crystal & symmetry & system & observed & theory & remark & result \\
\hline
WMo3S8 & Pmm2 & +1% biaxial strain in the (010) plane & - & optB86b-vdW & - & me* 0.64 mₑ \\
AuIn5Se8 & F-43m & - & - & PET-OMAD-S (machine-learned potential) & without LO-TO splitting & highest phonon wavenumber at q = 0 (without LO–TO splitting) 222 cm⁻¹ \\
Ag2AuNbO4 & P-6m2 & at the lattice parameters of Na2AuNbO4 & - & PBE & doubtful: the k-mesh, or the interpolation on it, may be too coarse & density of states within about 0.2 eV of the Fermi energy 0.166 states/eV per atom \\
CsCl-type HgMn & - & - & - & PET-OMat-S (machine-learned potential) & - & Hill shear modulus 19.84 GPa; aggregate Young's modulus Y (VRH) 55.01 GPa; Poisson's ratio (Hill) 0.386 \\
CoPd3Si10Ti & R3m & - & - & PET-OMat-S (machine-learned potential) & - & single-crystal elastic constant C44 40.01 GPa; Poisson's ratio (Hill) 0.353; longitudinal sound speed in the polycrystalline material 5.962 km/s; transverse sound velocity vt of the polycrystalline aggregate 2.845 km/s; elastic Debye temperature θD 381.5 K \\
O12Re3W & Pmm2 & +0.8% uniaxial strain parallel to [100] & - & r2SCAN & doubtful & density of states within about 0.4 eV of the Fermi energy 0.309 states/eV per atom \\
willemite-II Si3N4 & I-43d & +3% uniaxial strain along [001], other dimensions held & unstrained Si3N4 (Fd-3m): band gap 5.05 eV & HSE06@PBE & - & calculated minimum vertical band gap 5.583 eV \\
Eu3Si4Zn4 & Immm & - & - & PBE+U & - & largest local magnetic moment (spin contribution) 6.730 μ_B \\
rutile tin dioxide & P42/mnm & under biaxial strain of +0.75% in the (110) plane & unstrained SnO2 (rutile (cassiterite), P42/mnm): highest zone-centre phonon 773 cm⁻¹ (Raman) & rigid-ion Morse (force field) & without LO-TO splitting & highest phonon wavenumber at q = 0 (without LO–TO splitting) 845 cm⁻¹ \\
MgO3Zn2 & P63mc & - & - & PET-OMAD-S (machine-learned potential) & - & V/N 11.8 Å³ per atom \\
trigonal selenium & - & - & shear modulus 6.6 GPa (trigonal gray, polycrystal), Young's modulus 24 GPa, C11 18.7 GPa (hexagonal, single crystal, 300 K), C12 6.6 GPa (at room temperature, on a single crystal), C13 25.2 GPa (trigonal, single crystal, 298 K), C33 74.1 GPa (hexagonal, single crystal, 300 K) & PET-OMat-S+D3(BJ) (machine-learned potential) & - & Hill shear modulus 14.97 GPa; aggregate Young's modulus Y (VRH) 37.41 GPa; single-crystal elastic constant C11 34.64 GPa; single-crystal elastic constant C12 9.84 GPa; single-crystal elastic constant C13 22.10 GPa; single-crystal elastic constant C33 70.17 GPa \\
Al2GaN3 & P-3m1 & under biaxial strain of +2.4% in the (0001) plane & - & PBE & - & relative change in the (0001) interplanar spacing -0.521 % \\
InLi2V & P63/mmc & under 2 GPa pressure & - & LDA & - & density of states within about 0.2 eV of the Fermi energy 0.887 states/eV per atom; near-EF spin polarization 55.26 %; largest local magnetic moment (spin contribution) 2.218 μ_B \\
Al2LaO6Y & I-42m & +2.4% uniaxial strain parallel to [110] & - & r2SCAN & - & calculated minimum vertical band gap 4.264 eV \\
Al2PAs & P3m1 & +2% uniaxial strain along [0001] & - & RPBE & - & V/N 22.9 Å³ per atom \\
fcc copper & - & - & shear modulus 48.3 GPa (fcc), Young's modulus 125 GPa (fcc), C11 168 GPa (fcc, single crystal), C12 124.9 GPa (fcc) & PBE+rVV10L & - & density of states within about 0.2 eV of the Fermi energy 0.302 states/eV per atom; avg. Fermi velocity vF 10.90 10⁵ m/s; Hill shear modulus 53.42 GPa; aggregate Young's modulus Y (VRH) 143.0 GPa; single-crystal elastic constant C11 183.7 GPa; single-crystal elastic constant C12 129.2 GPa \\
PbCl2-type barium iodide & - & - & - & HSE06@PBE & - & calculated minimum vertical band gap 4.163 eV \\
Li2O6OsV & R3 & - & - & LAK & - & density of states within about 0.2 eV of the Fermi energy 0.546 states/eV per atom \\
F5Fe4S3 & Cmcm & - & - & PBEsol & not the ground state & density ρ 4.059 g/cm3; ⟨dNN⟩ 2.058 Å; length of lattice vector a 7.143 Å; unit-cell edge length b 7.543 Å; lattice parameter c 12.59 Å; average distance from the S site to its 3 nearest neighbors 2.247 Å \\
MgHf2Nb & Pmm2 & - & - & SevenNet-0 (machine-learned potential) & without LO-TO splitting & highest phonon wavenumber at q = 0 (without LO–TO splitting) 253 cm⁻¹ \\
BaSrTe2O6 & Pm & - & - & SevenNet-l3i5+D3(BJ) (machine-learned potential) & - & ΔHf -2.02 eV per atom \\
AgCo2Sn & Pmm2 & - & - & MACE-MPA-0 (machine-learned potential) & - & bulk modulus B0 98 GPa \\
GeSSe & P3m1 & - & - & PBE+D3(BJ) & without LO-TO splitting & highest phonon wavenumber at q = 0 (without LO–TO splitting) 351 cm⁻¹ \\
cubic BAs & F-43m & - & highest zone-centre phonon 697.7 cm⁻¹ (zinc blende, single crystal, Raman spectroscopy) & PBEsol & without LO-TO splitting & highest phonon wavenumber at q = 0 (without LO–TO splitting) 695 cm⁻¹ \\